{"compound": "Sc2AlGaN4 (scandium aluminum gallium nitride)", "space_group": "Pm", "system": "1 + 1 superlattice", "method": "r²SCAN", "speed of sound (longitudinal, polycrystalline) [km s⁻¹]": 7.677, "polycrystalline transverse sound velocity [km s⁻¹]": 3.724, "elastic Debye temperature θD [K]": 536.4}
{"compound": "zinc-blende ScN", "method": "GGA-PBEsol", "speed of sound (longitudinal, polycrystalline) [km s⁻¹]": 7.775, "polycrystalline transverse sound velocity [km s⁻¹]": 3.577, "elastic Debye temperature θD [K]": 495.0, "expt.": "ScN (Fm-3m): Debye temperature = 721 K"}
{"compound": "FeCo2Ir2ZnGa2", "space_group": "P4/mmm", "system": "2 + 2 superlattice", "method": "r²SCAN", "speed of sound (longitudinal, polycrystalline) [km s⁻¹]": 5.213, "polycrystalline transverse sound velocity [km s⁻¹]": 2.807, "elastic Debye temperature θD [K]": 400.8}
{"compound": "ordered Zr0.5Ti0.5Co2", "space_group": "F-43m", "method": "PET-OMat-S (machine-learned potential)", "speed of sound (longitudinal, polycrystalline) [km s⁻¹]": 5.619, "polycrystalline transverse sound velocity [km s⁻¹]": 3.081, "elastic Debye temperature θD [K]": 435.1}
{"compound": "Mo", "space_group": "Im-3m", "method": "PET-OMAD-S (machine-learned potential)", "speed of sound (longitudinal, polycrystalline) [km s⁻¹]": 6.060, "polycrystalline transverse sound velocity [km s⁻¹]": 2.981, "elastic Debye temperature θD [K]": 401.1, "expt.": "longitudinal speed of sound = 6250 m/s (bcc), transverse speed of sound = 3.4 km/s (293 K), Debye temperature = 460 K (calorimetric, low-temperature specific heat)"}
{"compound": "Hf-Mn-Co-Zn compound HfMn2Co2Zn", "space_group": "P-4m2", "system": "2 + 2 superlattice", "method": "GGA-PBEsol", "speed of sound (longitudinal, polycrystalline) [km s⁻¹]": 5.206, "polycrystalline transverse sound velocity [km s⁻¹]": 2.577, "elastic Debye temperature θD [K]": 370.8}
{"compound": "Zn2C (zinc carbide)", "space_group": "Fm-3m", "method": "PBEsol+D3", "speed of sound (longitudinal, polycrystalline) [km s⁻¹]": 5.662, "polycrystalline transverse sound velocity [km s⁻¹]": 3.157, "elastic Debye temperature θD [K]": 469.1}
{"compound": "Co3Pt", "space_group": "I4/mmm", "method": "GGA-PBEsol", "speed of sound (longitudinal, polycrystalline) [km s⁻¹]": 5.422, "polycrystalline transverse sound velocity [km s⁻¹]": 2.874, "elastic Debye temperature θD [K]": 420.9}
{"compound": "Fe-Ir-Zn-Ga compound FeIr4ZnGa2", "space_group": "P4/mmm", "method": "GGA-PBEsol", "speed of sound (longitudinal, polycrystalline) [km s⁻¹]": 4.942, "polycrystalline transverse sound velocity [km s⁻¹]": 2.528, "elastic Debye temperature θD [K]": 354.4}
{"compound": "B1 PbS", "method": "r2SCAN+rVV10", "speed of sound (longitudinal, polycrystalline) [km s⁻¹]": 3.721, "polycrystalline transverse sound velocity [km s⁻¹]": 2.091, "elastic Debye temperature θD [K]": 233.1, "expt.": "longitudinal speed of sound = 3.65 km/s (from the elastic moduli and density), transverse speed of sound = 1910 m/s (NaCl type), Debye temperature = 228 K"}
{"compound": "NbCo4Cu", "space_group": "F-43m", "method": "MACE-MPA-0 (machine-learned potential)", "speed of sound (longitudinal, polycrystalline) [km s⁻¹]": 5.951, "polycrystalline transverse sound velocity [km s⁻¹]": 3.030, "elastic Debye temperature θD [K]": 439.8}
{"compound": "β-HgS", "method": "GGA-PBEsol", "speed of sound (longitudinal, polycrystalline) [km s⁻¹]": 3.279, "polycrystalline transverse sound velocity [km s⁻¹]": 1.449, "elastic Debye temperature θD [K]": 165.3, "expt.": "HgS (cinnabar, P3121): longitudinal speed of sound = 2.4 km/s, transverse speed of sound = 1.27 km/s; HgS (phase not stated): Debye temperature = 152 K (calorimetric, extrapolated to 0 K)"}